Computed values

Li3AgNp2Se6 (C2/m, #12) by DFT (r2SCAN) -> computed minimum vertical gap between the valence and conduction bands 0.74 eV
monoclinic Cu2GeS3, r²SCAN-relaxed geometry by G0W0@HSE06 -> computed minimum vertical gap between the valence and conduction bands 1.42 eV [measured: band gap 1.65 eV (powder, 295 K, quantum-efficiency edge)]
La3SbO3 (C2/m, #12) by GW (G0W0@r2SCAN) -> computed minimum vertical gap between the valence and conduction bands 1.72 eV, computed band gap including spin-orbit coupling 1.57 eV, computed E_g^dir (with SOC) 1.71 eV
Ag2SnSeS2 (Cmc21, #36) by GW (G0W0@r2SCAN) -> computed minimum vertical gap between the valence and conduction bands 1.16 eV, computed band gap including spin-orbit coupling 1.15 eV, computed E_g^dir (with SOC) 1.15 eV
CsAg5Te3 (P42/mnm), on the r2SCAN+rVV10 structure by G0W0@r2SCAN -> computed minimum vertical gap between the valence and conduction bands 0.56 eV
stannite-type Cu2ZnGeSe4, r²SCAN-relaxed geometry by G0W0@HSE06 -> computed minimum vertical gap between the valence and conduction bands 1.11 eV [measured: Cu2ZnGeSe4 (I-4): band gap 1.38 eV (powder, diffuse reflectance)]
GeAs4Te7 (P-3m1) by GW (G0W0@r2SCAN) -> computed minimum vertical gap between the valence and conduction bands 0.56 eV, computed band gap including spin-orbit coupling 0.32 eV, computed E_g^dir (with SOC) 0.41 eV
CeYSe3 (Cmcm, #63) by r2SCAN+rVV10 -> computed minimum vertical gap between the valence and conduction bands 0.24 eV
double perovskite La2MgTiO6 by GW (G0W0@r2SCAN) -> computed minimum vertical gap between the valence and conduction bands 5.23 eV, computed band gap including spin-orbit coupling 5.21 eV, computed E_g^dir (with SOC) 5.21 eV
chalcopyrite CuAlSe2, r²SCAN-relaxed geometry by G0W0@r2SCAN -> computed minimum vertical gap between the valence and conduction bands 2.44 eV [measured: band gap 2.67 eV (direct)]
AgAsSe2 (R-3m), on the r2SCAN structure by G0W0@r2SCAN -> computed minimum vertical gap between the valence and conduction bands 1.10 eV [measured: AgAsSe2 (rocksalt (B1), Fm-3m): band gap 0.9 eV]
B4 ZnO, r²SCAN-relaxed geometry by G0W0@HSE06 -> computed minimum vertical gap between the valence and conduction bands 3.81 eV [measured: band gap 3.2 eV (bulk)]
CuHg2InS4 (Pmn21, #31) by GW (G0W0@HSE06) -> computed minimum vertical gap between the valence and conduction bands 0.91 eV
NaSr2AmTi4O12 (P-42m) by DFT (r2SCAN) -> computed minimum vertical gap between the valence and conduction bands 0.63 eV
chalcopyrite AgGaS2 (I-42d, #122), r²SCAN-relaxed geometry by evGW0 -> computed minimum vertical gap between the valence and conduction bands 2.77 eV [measured: band gap 2.75 eV (chalcopyrite)]
V2Fe3Ge2 (R3m, #160) by GW (G0W0@r2SCAN) -> computed minimum vertical gap between the valence and conduction bands 0.68 eV, computed band gap including spin-orbit coupling 0.36 eV, computed E_g^dir (with SOC) 0.68 eV
Ag2CuPSe4 (I-4) by GW (G0W0@r2SCAN) -> computed minimum vertical gap between the valence and conduction bands 1.26 eV, computed band gap including spin-orbit coupling 1.21 eV, computed E_g^dir (with SOC) 1.21 eV
BaV2O5(SeO3) (Pnma, #62), r²SCAN-relaxed geometry by G0W0@HSE06 -> computed minimum vertical gap between the valence and conduction bands 3.84 eV [measured: band gap 2.13 eV (powder, UV-vis diffuse reflectance)]
Li2CoFeO4 (Imma) by hybrid DFT (HSE06) -> computed minimum vertical gap between the valence and conduction bands 2.91 eV
rock salt LuN, r²SCAN-relaxed geometry by G0W0@r2SCAN, plus r2SCAN's shift by spin-orbit coupling -> computed minimum vertical gap between the valence and conduction bands 1.53 eV [measured: smallest direct gap 1.55 eV (optical absorption edge)]
γ-MnP4 by GW (G0W0@r2SCAN) -> computed minimum vertical gap between the valence and conduction bands 0.90 eV, quasiparticle residue at the top of the valence band 0.70, spectral weight of the quasiparticle peak at the CBM 0.71 [measured: MnP4 (monoclinic 8-layer (8L), C2/c): band gap 0.28 eV (single crystal, thermal gap, twice the resistivity activation energy, resistivity vs temperature)]
NaBa2Cu3S5 (C2/m, #12), r²SCAN-relaxed geometry by G0W0@PBE -> computed minimum vertical gap between the valence and conduction bands 2.51 eV
KV2O4(IO3)3 (Ima2, #46), r²SCAN-relaxed geometry by G0W0@r2SCAN -> computed minimum vertical gap between the valence and conduction bands 3.09 eV
Cu2GaAlTe4 (I-4) by GW (G0W0@r2SCAN) -> computed minimum vertical gap between the valence and conduction bands 1.78 eV, computed band gap including spin-orbit coupling 1.55 eV, computed E_g^dir (with SOC) 1.62 eV [measured: Cu2GaAlTe4 (alloy, I-42d): band gap 1.42 eV (nanostructure)]